Calculated properties

Calculations on Co2CuGe2 (space group Pmma) with r2SCAN meta-GGA yield a maximum local magnetic moment of 0.76 μ_B, a saturation magnetisation μ_0M_s of 0.16 T, a magnitude of the spin polarisation P at the Fermi energy of 0.00 % and an energy of the lowest non-ferromagnetic order relative to the ferromagnetic state of 8 meV per magnetic atom.
In experiments on Mn5O8 (C2/m), the ordered moment is 2.4 μB (for Mn, 9 K, neutron powder diffraction). With r2SCAN+U+rVV10, we obtain for Mn5O8 (space group C2/m) a maximum local magnetic moment of 4.09 μ_B, a saturation magnetisation μ_0M_s of 0.00 T and an energy of the lowest non-ferromagnetic order relative to the ferromagnetic state of -3 meV per magnetic atom.
Calculations on LiMn10O20 (space group C2/c) with r2SCAN+U yield a maximum local magnetic moment of 3.39 μ_B, a saturation magnetisation μ_0M_s of 1.08 T and an energy of the lowest non-ferromagnetic order relative to the ferromagnetic state of 3 meV per magnetic atom.
Measurements on FeTiO3 (ilmenite, R-3) find an ordered moment of 4 μB (for Fe). With r2SCAN+U, we obtain for FeTiO3 (iron(II) titanate) (space group P-1) a maximum local magnetic moment of 3.42 μ_B, a saturation magnetisation μ_0M_s of 0.00 T and an energy of the lowest non-ferromagnetic order relative to the ferromagnetic state of -3 meV per magnetic atom.